Simulation summary

We ran GGA-PBEsol on Ag3AlS4 in I-42m and found that its volume is 21 Å³/atom. When CoRu2 in No. 63 (constrained to the CoNi2 lattice) is calculated with MACE-MPA-0 (machine-learned potential), the shear modulus (Hill average) is 279.1 GPa, the Young's modulus (Hill average) is 735.0 GPa, the Poisson's ratio (Hill average) is 0.317, the longitudinal speed of sound in a polycrystal is 8.885 km/s, the transverse speed of sound in a polycrystal is 4.602 km/s and the elastic Debye temperature is 690.3 K. We ran HSE on D019 WCo3 (remark: doubtful) and found that its formation energy is 0.3 eV/atom. When Ti2VNi3 in R-3m (-2% uniaxial strain along [1-100]) is calculated with r²SCAN, the volume is 13 Å³/atom. We ran LDA on Ti2Si2O7 in No. 12 and found that its magnetic moment is 0.1 μB/atom. When Mg4Sn3GeSb8 in P1 is calculated with r²SCAN, the formation energy is -0.2 eV/atom. We ran MACE-MPA-0 (machine-learned potential) on InBiS2 in No. 166 (+1.6% biaxial strain parallel to (0001)) and found that its volume is 27 Å³/atom. When Ag2Ir5 in No. 139 is calculated with r2SCAN+rVV10, the density of states within about 0.2 eV of the Fermi level is 0.736 states/eV per atom. We ran rVV10 on C12H12CrO6 in R3 and found that its lowest optical phonon at the zone centre (negative if imaginary) is 73.76 cm⁻¹. We ran GGA-PBEsol on ZrCoZn5 in P4/mmm and found that its volume is 15 Å³/atom. We ran HSE on ordered LiCNSe0.5S0.5 in No. 1 (P1 chemical order, 67% hetero-pairs) and found that its volume is 22 Å³/atom. We ran OFR2 on PdAu6In2 in No. 12 and found that its computed band gap is 0.0 eV. We ran PET-OMAD-S (machine-learned potential) on YSc3In2N6 in No. 38 (-1.2% biaxial strain parallel to (001)) and found that its volume is 12 Å³/atom. When ordered Zn0.5Hg0.5S0.5Se0.5 in No. 156 ((10-10) biaxial strain, ε_∥ = -4.5%, ε_⊥ = 0) is calculated with GGA-PBEsol, the electron effective mass is 0.06 m_e. When Ag8Al in No. 139 is calculated with PET-OMAD-S (machine-learned potential) (remark: without LO-TO splitting), the highest zone-center phonon is 198 cm-1. We ran GGA-PBEsol on Ti2WSn in No. 63 and found that its formation energy is -0.3 eV/atom. We ran LDA on YGa in No. 63 (ε_[100] = -1%, uniaxial) and found that its density of states within about 0.2 eV of the Fermi level is 0.870 states/eV per atom and its mean Fermi velocity is 2.915 10⁵ m/s. We ran rev-vdW-DF2 on ReWMo2Se8 in No. 44 and found that its formation energy is -0.5 eV/atom. When ordered In0.75Ga0.25P0.5Sb0.5 in No. 6 (constrained to the In3GaAs2Sb2 lattice) is calculated with GGA-PBEsol, the mean distance to the nearest neighbour is 2.620 Å and the mean distance from the P site to its 4 nearest neighbours is 2.615 Å. We ran r2SCAN+D3(BJ) on CuSnZn2O4 in No. 44 (pressure: 4 GPa) and found that its volume is 14 Å³/atom. When ordered In0.5Ga0.5As0.5Sb0.5 in No. 123 (pressure: 1 GPa) is calculated with GGA-PBEsol, the density of states within about 0.2 eV of the Fermi level is 0.539 states/eV per atom and the mean Fermi velocity is 8.402 10⁵ m/s. When Ga2YB2N5 in R3m is calculated with SCAN, the volume is 10 Å³/atom. When ZrVMoN3 in No. 107 is calculated with MACE-MPA-0 (machine-learned potential), the elastic constant C44 is 36.25 GPa, the Poisson's ratio (Hill average) is 0.359, the longitudinal speed of sound in a polycrystal is 7.168 km/s, the transverse speed of sound in a polycrystal is 3.364 km/s and the elastic Debye temperature is 510.4 K. When Pt7LiCu4 in No. 25 is calculated with SevenNet-0 (machine-learned potential), the lowest optical phonon at the zone centre (negative if imaginary) is 40.97 cm⁻¹. When Mo2AlCo5 in No. 38 is calculated with SevenNet-l3i5 (machine-learned potential) (remark: without LO-TO splitting), the highest zone-center phonon is 326 cm-1. When Bi4Sb3Se in Pm is calculated with LDA, the volume is 30 Å³/atom. We ran PET-OMAD-S (machine-learned potential) on Mg8Ag6AlSn in No. 139 (remark: doubtful: it relaxed to a cell whose proportions differ from the given one's by over 8%; without LO-TO splitting) and found that its highest zone-center phonon is 265 cm-1. We ran rVV10 on C2H6Br5SeTa in No. 36 and found that its volume is 20 Å³/atom. When manganese selenide in No. 164 (-1% biaxial strain parallel to (0001)) is calculated with HSE06+BSE, the binding energy of the lowest direct exciton is 0.361 eV, the reflectance at 589 nm is 20.07 % and the refractive index at 589 nm is 2.623. Measurements on unstrained MnSe (Fm-3m) find a refractive index of 3.12 (at 589 nm). We ran GGA-PBEsol on Mo3C2 in No. 63 and found that its volume is 11 Å³/atom. We ran SCAN+rVV10 on Ba4MgO5 in I4/m and found that its formation energy is -2.7 eV/atom. We ran HSE06+D3 on tellurite (tellurium dioxide) (-3% biaxial strain parallel to (001)) and found that its computed band gap is 3.3 eV. In the lab, unstrained TeO2 (Pbca) shows an optical gap of 3.7 eV (optical absorption).